Computed values

rSCAN run on MgSc6Sn [P-6m2] (remark: doubtful: it includes the strain energy of another functional's geometry) finished: ΔE_f = -0.2 eV per atom
r2SCAN run on Sc8C4S2TeSe [Imm2] finished: ΔE_f = -1.4 eV per atom
r2SCAN run on Li2RaGeTeSe3 [Cm] finished: ΔE_f = -1.2 eV per atom
HSE06 run on RhPd5 [Cmmm] (remark: doubtful: it includes the strain energy of another functional's geometry) finished: ΔE_f = 0.1 eV per atom
SevenNet-0 (machine-learned potential) run on BaSrLa2Ti4O12 [I4/mmm] finished: ΔE_f = -3.2 eV per atom
vdW-DF-C09 run on AgCu [P4/mmm] (remark: doubtful: it includes the strain energy of another functional's geometry) finished: ΔE_f = 0.0 eV per atom
optB88-vdW run on Rb2Pt3Se4 [Fmmm] (remark: doubtful: it includes the strain energy of another functional's geometry) finished: ΔE_f = -0.7 eV per atom
PBEsol run on CsRbPb2Bi2 [Imm2] finished: ΔE_f = -0.3 eV per atom
PBEsol run on Zn5Cd3S2Se4Te2 [Cm] finished: ΔE_f = -0.5 eV per atom
PET-OMat-S (machine-learned potential) run on Zr6GaBi2 [P-62m] finished: ΔE_f = -0.4 eV per atom
r2SCAN+SOC run on SrZnSn2 [P2_1/m] (remark: doubtful: it includes the strain energy of another functional's geometry) finished: ΔE_f = -0.5 eV per atom
LDA run on In4AlGaAs2Sb4 [C222] (remark: doubtful: it includes the strain energy of another functional's geometry) finished: ΔE_f = 0.0 eV per atom
LDA run on ScPd4ZnInGa [Immm] (remark: doubtful: it includes the strain energy of another functional's geometry) finished: ΔE_f = -0.7 eV per atom
r2SCAN run on CaWO4 [P2/c] finished: ΔE_f = -2.8 eV per atom [lab value: CaWO4 (I41/a): formation enthalpy -1645 kJ/mol (298 K, Barin's thermochemical tables)]
SevenNet-l3i5 (machine-learned potential) run on Mg8Au3Bi2 [Cmmm] finished: ΔE_f = -0.4 eV per atom
PBEsol run on NaTl2AlF6 [Fm-3m] finished: ΔE_f = -2.7 eV per atom
rVV10 run on Mg2ZnSn5O8 [Pmm2] finished: ΔE_f = -1.6 eV per atom
WC run on Mg3La3Cu3As5P [P31m] (remark: doubtful: it includes the strain energy of another functional's geometry) finished: ΔE_f = -0.8 eV per atom
MACE-MPA-0 (machine-learned potential) run on AlGa2N3 [Cmc21] finished: ΔE_f = -0.8 eV per atom
PBEsol run on Ba2SnPb3Te6 [Cm] finished: ΔE_f = -0.8 eV per atom
r2SCAN-L run on Ti3RuZn2 [P4/mmm] (remark: doubtful: it includes the strain energy of another functional's geometry) finished: ΔE_f = -0.4 eV per atom
HSE06 run on Ga2Al3P5 [Cm] finished: ΔE_f = -0.6 eV per atom
PBEsol run on Y4Pt4GaSn5 [P1] finished: ΔE_f = -0.9 eV per atom
PBEsol run on HfTaSi [P4/mbm] finished: ΔE_f = -0.7 eV per atom
r2SCAN+D4 run on MgTe [R-3m], freestanding sheet, thickness 1 layer (remark: doubtful: it includes the strain energy of another functional's geometry) finished: ΔE_f = -0.9 eV per atom
PBEsol run on Zr2NbCN2 [I4/mmm] finished: ΔE_f = -1.5 eV per atom
PET-OMat-S (machine-learned potential) run on CdZn2Te3 [Cmc2_1] finished: ΔE_f = -0.5 eV per atom
PET-MAD-S 1.6 (machine-learned potential) run on TaNb5B8 [C2] finished: ΔE_f = -0.9 eV per atom
PBEsol run on vacancy-ordered double perovskite K2TiCl6 [Fm-3m] finished: ΔE_f = -1.9 eV per atom [lab value: formation enthalpy -1747 kJ/mol]
mBEEF run on Ba4Li3AgHf2S10 [P1] (remark: doubtful: it includes the strain energy of another functional's geometry) finished: ΔE_f = -1.9 eV per atom
HSE06 run on Ti2Co2Cu [P4/mbm] finished: ΔE_f = 0.0 eV per atom
SevenNet-l3i5 (machine-learned potential) run on Zr2Ir2Al3Ga [Cm] finished: ΔE_f = -0.8 eV per atom